## NbMoCN (P3m1), -2.4% biaxial strain in the (0001) plane
PET-MAD-S 1.6 (machine-learned potential) results
cell volume per atom: 10.5 A^3/atom

## As$_4$Ga$_5$P (R3m, rhombohedral), (0001)-plane biaxial strain: -1%
DFT-PBE results
cell volume per atom: 22.8 A^3/atom

## Ruddlesden-Popper MnO$_4$Sr$_2$
vdW-DF results
cell volume per atom: 13.6 A^3/atom
measured: volume 12.80 Å³/atom (diffraction)

## MoSe$_4$W (P$\bar{6}$m2, hexagonal), (0001)-plane biaxial strain: +0.8%
PET-OMat-S+D3(BJ) (machine-learned potential) results
cell volume per atom: 20.1 A^3/atom

## ordered InGa$_{0.5}$Al$_{0.5}$S$_3$ (R3, #146), R3 ordering, 12% unlike pairs
PET-OMat-S (machine-learned potential) results
cell volume per atom: 20.5 A^3/atom

## Co$_3$Nb$_2$Ru$_3$ (P$\bar{4}$m2, tetragonal), +0.5% uniaxial strain parallel to [100]
DFT-PBEsol results
cell volume per atom: 13.0 A^3/atom

## Si$_2$V$_4$Y (P4$_2$/mnm, tetragonal)
DFT-PBE results
cell volume per atom: 15.9 A^3/atom

## AgIn2 (R3m), +0.75% uniaxial strain along [11-20]
PET-MAD-S 1.6 (machine-learned potential) results
remark: doubtful: the cells may differ in a second way, such as a distortion that only some of them made, so their differences needn't come from the stated change
cell volume per atom: 23.0 A^3/atom
measured: unstrained AgIn2 (I4/mcm): volume 22.17 Å³/atom (diffraction)

## TaVO5 (Pm)
DFT-PBE results
cell volume per atom: 12.9 A^3/atom
measured: TaVO5 (Pnma): volume 16.19 Å³/atom (diffraction)

## CoNi3Si8 (Cmmm)
DFT-PBEsol results
cell volume per atom: 12.8 A^3/atom

## TaIrO4 (P21/c), at 20 GPa
r²SCAN+D3(BJ)-ATM results
cell volume per atom: 9.6 A^3/atom

## CuPt-ordered InGaAs2 (R3m)
CHGNet 0.3.0 (machine-learned potential) results
cell volume per atom: 26.6 A^3/atom

## AlInP$_2$ (P$\bar{4}$m2, tetragonal), (001)-plane biaxial strain: -1%
PET-OMAD-S (machine-learned potential) results
cell volume per atom: 22.6 A^3/atom

## Si$_4$TaTi$_3$ (Pmmm, orthorhombic)
DFT-PBEsol results
cell volume per atom: 14.5 A^3/atom

## NbVO5 (Cm), -1.5% biaxial strain in the (001) plane
DFT-PBE results
cell volume per atom: 13.3 A^3/atom

## CSi$_3$ (P$\bar{4}$m2, tetragonal)
PET-OMAD-S (machine-learned potential) results
cell volume per atom: 14.6 A^3/atom

## Pb$_4$Se$_3$Te (P4mm, tetragonal)
rev-vdW-DF2 results
cell volume per atom: 30.8 A^3/atom

## Ag$_2$W$_3$ (Fmmm, orthorhombic), (100)-plane biaxial strain: +2.4%
DFT-PBEsol results
cell volume per atom: 16.4 A^3/atom

## bcc Co
DFT-r2SCAN results
cell volume per atom: 11.0 A^3/atom
measured: Co (Fm-3m): volume 11.13 Å³/atom (diffraction)

## BiSbSeTe$_2$ (Cm, monoclinic), (001)-plane biaxial strain: +1.5%
PET-OMat-S+D3(BJ) (machine-learned potential) results
cell volume per atom: 31.4 A^3/atom

## GaP$_2$Sn (R$\bar{3}$m, rhombohedral), at 7.5 GPa
DFT-r2SCAN results
cell volume per atom: 17.6 A^3/atom

## Al$_2$CS (P3m1, trigonal)
rSCAN results
cell volume per atom: 15.4 A^3/atom

## C$_2$In$_2$Ti$_3$Zr$_3$ (Pmmm, orthorhombic)
DFT-PBE results
cell volume per atom: 17.3 A^3/atom

## AgCd (P4/mmm, tetragonal)
RPBE results
cell volume per atom: 20.2 A^3/atom
measured: AgCd (Pm-3m): volume 18.46 Å³/atom (diffraction)